trigonal Pd2Pb3 (space group P-3m1, #164) was studied in PET-MAD-S 1.6 (machine-learned potential), where its elastic tensor component C44 equals 17.70 GPa, its Poisson's ratio from the Hill-averaged bulk and shear moduli equals 0.410, its polycrystalline longitudinal sound velocity equals 2.699 km s⁻¹, its shear sound speed (polycrystalline) equals 1.056 km s⁻¹ and its Debye temperature from elastic constants equals 123.5 K.
wurtzite gallium monophosphide (uniaxial strain ε = -0.5% along [11-20]) was studied in SevenNet-0+D3(BJ) (machine-learned potential), where its cell volume per atom equals 20.1 Å³/atom. Experiment gives unstrained GaP (F-43m) a volume of 20.24 Å³/atom (diffraction).
tetragonal Ga2AlPAs2 (space group I-4m2, #119) (-2.4% (100) biaxial strain) was studied in DFT-PBEsol (remark: without LO-TO splitting), where its highest-frequency Γ mode without LO–TO splitting equals 398 cm^-1.
MnFe4B2P (space group I4/mcm) (-4.5% biaxial strain in the (100) plane, other dimensions held) was studied in DFT (LDA), where its magnetization M equals 0.41 μB per atom. Experiment gives unstrained MnFe4B2P (alloy, tetragonal Cr5B3 type, I4/mcm) a saturation moment per atom of 0.9387 μB (5 K, SQUID magnetometry).
Within DFT-PBEsol, tetragonal silicon(IV) oxide (space group I4_1/amd, #141) (remark: doubtful: it includes the strain energy of another functional's geometry) is found to have an energy relative to the P21 phase of 135.2 meV/atom.
An atomically thin sheet of InGaSSe was studied in DFT-PBE (remark: doubtful), where its EA equals 4.69 eV.
orthorhombic CaZn3O4 (space group Fmm2, #42) (ordered variant in I-4) was studied in HSE06@PBE, where its calculated band gap Eg equals 3.16 eV.
Cs2NiAuF6 (space group Fm-3m) was studied in DFT-PBE, where its mass density equals 6.203 g cm⁻³, its mean nearest-neighbour (NN) spacing equals 2.249 Å, its a equals 8.796 Å and its ⟨d⟩ from the Ni site to its 6 NNs equals 1.977 Å.
rhombohedral ZnRuAs2 (space group R3m, #160) was studied in MACE-MPA-0 (machine-learned potential), where its formation enthalpy equals 0.09 eV/atom.
rhombohedral Zr3Ti3Hg2 (space group R32, #155) was studied in vdW-DF-C09, where its DOS within ~0.2 eV of EF equals 0.728 states/eV per atom.
Within DFT-PBEsol, rhombohedral Ni3SO6 (space group R3, #146) (cell parameters taken from Ni3SeO6) (remark: without LO-TO splitting) is found to have a highest-frequency Γ mode without LO–TO splitting of 647 cm^-1.
orthorhombic SnGe (space group Pmma, #51) (uniaxial strain ε = -1.6% along [100]) was studied in GFN1-xTB (tight binding), where its strain energy Es equals 0.798 meV/atom and its uniaxial normal stress (compression negative) equals -0.777 GPa.
Within DFT-PBE, Ge2CSe6 (space group C222) (at 3 GPa) is found to have an a of 6.151 Å, a unit-cell edge length b of 12.12 Å, a c-axis lattice parameter of 6.880 Å, a mass density of 4.086 g cm⁻³, a mean nearest-neighbour (NN) spacing of 2.167 Å and a shortest C–neighbor distance in the first coordination shell of 1.992 Å.
Within PET-OMat-S (machine-learned potential), Sc3BSn (space group Pm-3m) (+2% uniaxial strain along [111], other dimensions held) (remark: without LO-TO splitting) is found to have a highest-frequency Γ mode without LO–TO splitting of 481 cm^-1.
B19 WIr was studied in DFT (r2SCAN), where its mass density equals 20.88 g cm⁻³, its mean nearest-neighbour (NN) spacing equals 2.726 Å, its a equals 4.462 Å, its unit-cell edge length b equals 2.772 Å, its c-axis lattice parameter equals 4.835 Å and its ⟨d⟩ from the Ir site to its 12 NNs equals 2.768 Å. Experiment gives WIr (Pmma) a = 4.452, b = 2.76, c = 4.811 Å (on the paper's own axes).
monoclinic Ni4Si3Ge (space group Pm, #6) (-0.75% (010) biaxial strain) was studied in DFT-PBEsol, where its DOS within ~0.2 eV of EF equals 0.285 states/eV per atom.
Within DFT-PBE, monoclinic Pd2Pt2GeSi3 (space group Pm, #6) is found to have a ⟨d⟩ from the Pd site to its 10 NNs of 2.712 Å.
Within DFT (r2SCAN), tetragonal ThSbTe (space group P4/nmm, #129) (-1% (100) biaxial strain) is found to have a cell volume per atom of 30.0 Å³/atom.
Within LAK, Pb2ZrNbO6 (space group P4mm) (remark: doubtful: it includes the strain energy of another functional's geometry) is found to have a formation enthalpy of -2.53 eV/atom.
Within DFT-PBEsol, orthorhombic TaTiSi2 (space group Cmmm, #65) (-2% (001) biaxial strain) is found to have a lowest zone-center optical phonon frequency (negative if imaginary) of 21.39 cm^-1.
monoclinic Pb3Zn2SeTe4 (space group C2/m, #12) (uniaxial strain ε = +0.8% along [100]) was studied in DFT (r2SCAN), where its a equals 16.98 Å, its unit-cell edge length b equals 4.438 Å, its c-axis lattice parameter equals 11.18 Å, its mass density equals 6.867 g cm⁻³, its mean nearest-neighbour (NN) spacing equals 2.732 Å and its shortest Zn–neighbor distance in the first coordination shell equals 2.568 Å.
trigonal Ga3PAs2 (space group P3m1, #156) was studied in PET-OMAD-S (machine-learned potential), where its compression modulus equals 68 GPa.
hexagonal scandium oxysulphide (space group P6_3/mmc, #194) (uniaxial strain ε = +0.5% along [1-100]) was studied in DFT-PBEsol, where its electron effective mass equals 0.78 mₑ.
rhombohedral copper aluminum selenide (space group R-3m, #166) was studied in PET-OMat-S (machine-learned potential), where its cell volume per atom equals 22.5 Å³/atom. As measured, CuAlSe2 (I-42d) has a volume of 21.54 Å³/atom (diffraction).
Within WC, tetragonal MnFe4 (space group I4/mmm, #139) (-2% (001) biaxial strain) (remark: doubtful) is found to have a DOS within ~0.2 eV of EF of 1.197 states/eV per atom, a spin polarization near the Fermi level of 1.14 % and a largest on-site spin moment of 1.641 Bohr magnetons.
Sb10Te3 (space group R-3m) (+1.5% biaxial strain in the (0001) plane) was studied in DFT-PBEsol, where its a equals 4.381 Å, its c-axis lattice parameter equals 72.45 Å, its mass density equals 6.622 g cm⁻³, its mean nearest-neighbour (NN) spacing equals 2.987 Å, its shortest Te–neighbor distance in the first coordination shell equals 3.027 Å and its distance from Te to its farthest first-shell neighbor equals 3.394 Å. Experiment gives unstrained Sb10Te3 (R-3m) a = 4.289, c = 75.51 Å (293 K, diffraction).
Within PBEsol+D3(BJ), chalcopyrite CuGaSe2 (space group I-42d) (-0.5% uniaxial strain along [001]) is found to have a calculated Eg^dir of 0.342 eV. In the lab, unstrained CuGaSe2 (I-42d) shows a band gap of 1.68 eV (bulk).
cubic barium zirconium oxide (space group Pm-3m, #221) (starting from the R3m structure) was studied in DFT-PBEsol, where its energy relative to the Pm-3m phase equals 0.03 meV/atom, its Poisson's ratio from the Hill-averaged bulk and shear moduli equals 0.247, its polycrystalline longitudinal sound velocity equals 6.873 km s⁻¹, its shear sound speed (polycrystalline) equals 3.982 km s⁻¹ and its Debye temperature from elastic constants equals 536.9 K. Experiment gives it a Poisson's ratio of 0.31 and a Debye temperature of 544 K (from elastic constants, ultrasonic pulse echo).
Within DFT (r2SCAN), monoclinic In6Se7 (space group P2_1/m, #11) (external pressure of 3 GPa) is found to have a cell volume per atom of 24.7 Å³/atom. In the lab, In6Se7 (P21) at ambient pressure shows a volume of 25.55 Å³/atom (diffraction).
Within DFT-PBEsol, tetragonal IrAg2CuAl2 (space group P-4m2, #115) (external pressure of 12 GPa) is found to have a DOS within ~0.2 eV of EF of 0.320 states/eV per atom.
Within DFT-PBE, rhombohedral Zr2Si3CGe4 (space group R3m, #160) is found to have a cell volume per atom of 18.4 Å³/atom.
An atomically thin sheet of niobium(IV) oxide was studied in DFT (r2SCAN), where its DOS within ~0.2 eV of EF equals 0.713 states/eV per atom.